Simulation summary

Compound	Space group	Case	Theory	Remark	Mean atomic volume [A^3/atom]	experiment
aluminum telluride	I41md	+2.4% [110] uniaxial strain	HSE	-	36	-
Sn2IrU	Immm	-	PET-OMat-S (machine-learned potential)	-	23	-
In2NiIr2Ti3Si	Amm2	-	r²SCAN	-	16	-
BSe	R-3m	-	DFT-LDA	-	16	-
CuNiRu	Imm2	+0.8% [010] uniaxial strain	PET-OMAD-S (machine-learned potential)	-	12	-
Mn2Fe3In4	P-3m1	at 12 GPa	PET-OMat-S (machine-learned potential)	-	14	-
Pd6MnNb	P4/mmm	pressure: 10 GPa	HSE	-	14	-
AlIn8	I4/mmm	-	PET-OMat-S (machine-learned potential)	-	27	-
MnRu4Pb3	I4/mmm	+1.6% biaxial strain in the (001) plane	MACE-MPA-0 (machine-learned potential)	-	18	-
tetragonal zircon BiVO4	I41/amd	-	HSE	-	14	volume 14.63 Å³/atom (diffraction)
B2Al3NP4	R3m	-	GGA-PBEsol	-	15	-
ScNiO3	Pnma	-	r²SCAN	doubtful: the cells may be in different spin or electronic states, so their differences needn't come from the stated change	10	-
ZnPb2O2Cl2	C2/m	-	rev-vdW-DF2	-	20	-
URuGa5	P4/mmm	-	r²SCAN	-	18	-
Mg2Ge2P3As	C2	P1 configuration, 67% heteroatomic pairs	GGA-PBEsol	-	23	-
MgRuIn	Amm2	-	GGA-PBEsol	-	17	-
Hf3O	P-31c	-	GGA-PBEsol	-	17	-
C4H9PO4Se	Pc	-	rVV10	-	11	-
KTlGe2H6	Pm	-	vdW-DF3-opt2	-	16	-
silica	P1	-	BKS (force field)	-	18	volume 14.74 Å³/atom (diffraction)
NiCr4InSe8	F-43m	-	PET-OMat-S (machine-learned potential)	-	21	-
LaNiO3	R-3c	+2.4% uniaxial strain along [1-100]	SevenNet-0 (machine-learned potential)	-	12	unstrained LaNiO3 (R-3c): volume 11.25 Å³/atom (diffraction)
Lu3CP	Cmcm	-	HSE12	-	19	-
strontium zinc oxide	R-3m	-1% equibiaxial strain in (10-10)	vdW-DF2	-	20	unstrained SrZnO2 (Pnma): volume 13.90 Å³/atom (diffraction)